Calculated properties

[PET-OMat-S+D3(BJ) (machine-learned potential)] C8H20Cu2I2N4S4 [P-1], at 2 GPa: volume = 10.7 Å³ per atom [observed: C8H20Cu2I2N4S4 (P-1) at ambient pressure: volume = 12.75 Å³/atom (296 K, diffraction)]
[r²SCAN] CdInGaGeN₄ [I4̄], under uniaxial strain of -2% in the [100] direction: volume = 13.2 Å³ per atom
[PET-OMat-S (machine-learned potential)] Hf₃NbCN₃ [Amm2]: volume = 11.7 Å³ per atom
[rVV10] CSe₂ [R3̄c], P = 1 GPa: volume = 26.0 Å³ per atom
[PBEsol] NbMo₇ [P4/mmm], P = 20 GPa: volume = 14.6 Å³ per atom
[PBEsol] LiAg₃ [Pm3̄m]: volume = 15.9 Å³ per atom
[PBEsol] MgLaPd [P6̄2m]: volume = 23.1 Å³ per atom
[HSE06] LiHfRhGe [F4̄3m]: volume = 14.7 Å³ per atom